Calculated properties

GeSi2 in #53 by r2SCAN → cell volume per atom 20.9 Å³ per atom
HgIn4P4S in R3m by revTPSS → electron effective mass m* 0.05 m₀
W4Mo2C3 in Cm, (010) surface, 9.0 Å film by HSE06 (remark: doubtful: it includes the strain energy of another functional's geometry) → surface energy per unit area 3.42 J m-2
InGa3Al4Se8 in #156, Fe_Ga (site 3 of 3), 1 out of 9 by HSE06+D3(BJ) (remark: doubtful) → calculated largest energy gap near the Fermi level 1.151 eV
Y2P2TeSe in #2 by PBEsol → cell volume per atom 21.8 Å³ per atom
Sn5Te6 (110) in #12, 18.6 Å thick film by LDA (remark: doubtful: it includes the strain energy of another functional's geometry) → surface energy per unit area 0.32 J m-2
Ba2Pt6GeAs (11-20) in #166, 6.7 Å thick film by HSE06 → calculated energy gap 0.00 eV
NaHgPbSb in F-43m, Se substituting for Sb, 1 in 8 by PBEsol → ΔE_sub -0.54 eV
CsHSe (100) in #11, 9.5 Å thick film by r²SCAN+SOC (remark: doubtful: it includes the strain energy of another functional's geometry) → surface energy per unit area 0.16 J m-2
ZrTiAs2Te2 (100) in #44, 3.6 Å thick film by PBEsol → surface energy per unit area 0.86 J m-2
ilmenite-type ZnSnO3, Au_Zn, 1 out of 8 by PBEsol → total spin moment per cell 0.926 μ_B, maximum local spin moment 0.406 μ_B
MgRh2PdB in #10, Li_Pd, 1 out of 6 by HSE06 (remark: doubtful: it includes the strain energy of another functional's geometry) → ΔE_sub 0.05 eV
LiGaSi2O6 clinopyroxene in #15 by PBEsol → cell volume per atom 10.2 Å³ per atom; vs experiment: volume = 10.13 Å³/atom (343 K, diffraction)
KTlO2 in R-3m, Cd substituting for Tl, 1 in 13 by LDA (remark: doubtful: it includes the strain energy of another functional's geometry) → ΔE_sub 0.81 eV
TiPdP in Pnma, (001) surface, 14.6 Å film by PBEsol → work function Φ 3.95 eV
NbV2Ru6Zn3 in #71 by HSE06 → calculated energy gap 0.00 eV
Li2AlGaSeTe3 in #1 by PBEsol → B0 32 GPa
YB4 in #127, Cd_Y, 1 out of 8 by LDA → density of electronic states g(E) within roughly 0.4 eV on either side of the Fermi level 0.127 states/eV per atom
Sc3IrGa5 (10-10) in #189, 22.8 Å thick film by HISS (remark: doubtful: it includes the strain energy of another functional's geometry) → surface energy per unit area 1.72 J m-2
Sn5Ge3Si4 in #156, N_Ge (site 1 of 3), 1 out of 9 by HSE06 → calculated HOMO-LUMO gap 0.000 eV
Mo3Ga2B2 in Immm by HSE12s → density of electronic states g(E) within roughly 0.4 eV on either side of the Fermi level 0.523 states/eV per atom
TaNbWCo9 in C2, V substituting for Nb, 1 in 4 by r2SCAN → density of electronic states g(E) within roughly 0.4 eV on either side of the Fermi level 0.764 states/eV per atom
Pt2Si in #157, Pb_Si (9-fold site), 1 out of 9 by r2SCAN → density of electronic states g(E) within roughly 0.4 eV on either side of the Fermi level 0.173 states/eV per atom
Zr2BiO2 (101) in #139, 3.5 Å thick film by PBEsol → calculated energy gap 0.00 eV
Mg2ScSbO6 in #146, neutral Vac_Sb, pure-element reservoirs, 40-atom supercell by PBEsol → E_f 13.15 eV
SnSi3O8 in #143 by r2SCAN → cell volume per atom 17.5 Å³ per atom
Y8ZnP3Te4 in R-3m, neutral P interstitial, 32-atom cell, from the pure elements by PBEsol → E_f -1.26 eV
Hf2PtAl2 in #127, neutral Pt_i, pure-element reservoirs, 40-atom supercell by PBEsol → E_f -1.60 eV
D022 VAl3, W_Al (site 2 of 2), 16.7% W doping by LDA → density of electronic states g(E) within roughly 0.4 eV on either side of the Fermi level 0.697 states/eV per atom
NbW3CoNi3Ge4 in #6 by SevenNet-0 (machine-learned potential) → Debye temperature from elastic constants 249.3 K
B2 FeSi, Sn_Fe, 1 out of 16 by PBEsol → ΔE_sub 6.98 eV
ThCr2Si2-type BaRu2As2 in I4/mmm by WC → density of electronic states g(E) within roughly 0.2 eV on either side of the Fermi level 0.366 states/eV per atom